First-principles data

B3P2Sb (#44), +2.4% uniaxial strain along [100]
functional: DD-RSH-CAM
calculated VBM–CBM gap: 1.15 eV

CuBC4N4 (#215), -2.4% biaxial strain in the (001) plane
functional: evGW@r²SCAN
calculated VBM–CBM gap: 6.27 eV

BaPO3 (R3m)
functional: r²SCAN+D4
calculated VBM–CBM gap: 1.35 eV

Ca2NiPtGa (#8)
functional: r2SCAN
calculated VBM–CBM gap: 0.00 eV

BN (P63/mmc), started as NiAs type
functional: HSE06
calculated VBM–CBM gap: 2.62 eV
experiment: BN (hexagonal, P63/mmc): band gap = 6.4 eV (approximate)

Hf3Pt2SSe9 (#156), on the lattice of Hf3Zr2SSe9
functional: r²SCAN+rVV10+SOC
calculated VBM–CBM gap: 0.69 eV

ordered InP0.8Sb0.2 (#82), on the lattice of In5As4Sb
functional: LDA
calculated VBM–CBM gap: 0.00 eV

matlockite-type BaFI (#129)
functional: LDA
calculated VBM–CBM gap: 3.65 eV

ordered Mg0.5Zn0.5O (#160)
functional: GW (G0W0@PBE)
calculated VBM–CBM gap: 3.41 eV
experiment: Mg0.5Zn0.5O (alloy, P63mc): band gap = 4.5 eV (film)

BaAu2TiTe4 (#23)
functional: mTASK
calculated VBM–CBM gap: 1.26 eV

wurtz-kesterite Li2ZnGeSe4
functional: PBEsol
calculated VBM–CBM gap: 1.81 eV
experiment: band gap = 2.5 eV (monoclinic, approximate value)

AlBiO4 (#65)
functional: HSE06
calculated VBM–CBM gap: 1.39 eV